DFT results

- cubic Mn2Lu2O7 (Fd-3m, No. 227): GGA-PBEsol magnetic moment 0.55 μB/atom [experimental value: saturation moment per atom 0.4727 μB (powder, 5 K, magnetization versus field)]
- rhombohedral Sn4Fe3Ru (R3, No. 146): PET-OMat-S (machine-learned potential) shear modulus (Hill average) 38.75 GPa, Young's modulus (Hill average) 100.3 GPa, elastic constant C11 144.5 GPa, elastic constant C12 80.26 GPa, elastic constant C13 32.56 GPa, elastic constant C33 152.6 GPa
- LaAlGe (I41md): optB88-vdW (remark: doubtful: it includes the strain energy of another functional's geometry) formation energy -0.73 eV/atom
- fluorite-type SnO2, cell parameters taken from ZrO2: GGA-PBEsol calculated smallest direct gap 1.755 eV [experimental value: unstrained SnO2 (P42/mnm): band gap 3.5 eV (approximate)]
- Ti3GeO8 (P3m1): rigid-ion Morse (force field) volume 22.6 Å³/atom
- trigonal SiGe (P3m1, No. 156), uniaxially strained by -1% along [0001]: GW (G0W0 from PBE) calculated band gap 0.76 eV [experimental value: Si0.5Ge0.5 (alloy, amorphous): optical gap 1.43 eV (film, hydrogenated a-Si,Ge:H, about 50 at.% Ge, magnetron sputtered, Tauc plot)]
- AgYOS (Pmm2): GGA-PBEsol electron effective mass 0.58 m_e
- monoclinic Ni5Pt2Fe3 (C2/m, No. 12), +4.5% isotropic strain within the (001) plane: GGA-PBE density of states within about 0.2 eV of the Fermi level 1.208 states/eV per atom, spin polarisation near the Fermi level -67.58 %, largest spin moment on one atom 2.905 μB, energy relative to the unstrained cell 26.85 meV/atom, mean in-plane stress, positive in tension 6.330 GPa